Q: What does r2SCAN+D3(BJ) give for Ag substituting for Cd (site 1 of 3) in Cd3Zn2S4Te (space group C2) (1 in 9) (remark: doubtful)?
A: The total magnetic moment per cell is 0.500 Bohr magnetons and the largest local spin magnetic moment μ_spin is 0.104 Bohr magnetons.

Q: What does HISS give for the (010) surface of Pd6ZnIn5 (space group C2/m) (6.8 Å film)?
A: The theoretical band gap Eg is 0.00 eV.

Task: estimate the r2SCAN result for the (110) tetragonal Ca5 Ge1 Zn4 surface (space group P4/mmm) (slab thickness = 10.1 Å).
Answer: work function 3.13 eV

Task: estimate the r2SCAN+D4 result for the (110) orthorhombic Cu2 S3 Si1 surface (space group Cmc21) (slab thickness = 16.3 Å).
Answer: theoretical band gap Eg 1.51 eV
In the lab, bulk Cu2 S3 Si1 (Cc) shows a band gap of 2.56 eV (powder).

Task: estimate the PBEsol+D3(BJ) result for Zn substituting for Ga (site 1 of 6) in InGa6P7 (space group R3m) (1 in 18) (remark: doubtful).
Answer: theoretical widest gap in the density of states around EF 0.921 eV

Task: estimate the r2SCAN+rVV10 result for the point defect V_{Cu}× in trigonal Al2 Co1 Cu1 Ni1 (space group P3m1) (30-atom supercell, elemental reference states) (remark: doubtful: it includes the strain energy of another functional's geometry).
Answer: ΔEf 1.94 eV

Q: What does r2SCAN give for orthorhombic Al5 P4 Sb1 (space group Imm2)?
A: The polycrystalline transverse sound velocity is 4.064 km s⁻¹ and the θD from elastic constants is 479.5 K.

Q: What does r2SCAN give for the point defect Sb_{V}× in tetragonal Pd6 Sb1 V1 (space group P4/mmm) (calculated in a cell of 32 atoms)?
A: The spin polarisation of the electronic states near the Fermi level is 32.06 %, the total magnetic moment per cell is 6.397 Bohr magnetons and the largest local spin magnetic moment μ_spin is 2.022 Bohr magnetons.

Q: What does HSE06 give for the (11-20) surface of SrMgPd4Sn2 (space group R-3m) (9.0 Å film)?
A: The theoretical band gap Eg is 0.00 eV.

Task: estimate the r2SCAN result for the (11-20) surface of WMoCr (space group P3m1) (6.5 Å film).
Answer: mean distance to the closest neighbouring atom 2.567 Å, separation of the film's two opposite outermost atomic planes 4.320 Å and shortest interatomic distance 2.524 Å

Q: What does r2SCAN give for the point defect In_{Ti}× in hexagonal In1 Pd1 Ti1 (space group P63/mmc) (36-atom supercell, elemental reference states) (remark: doubtful)?
A: The ΔEf is 0.82 eV.

Task: estimate the AM05 result for tetragonal In5 Ti2 (space group P4/mbm).
Answer: electronic density of states near the Fermi level (within about 0.4 eV) 0.691 states/eV per atom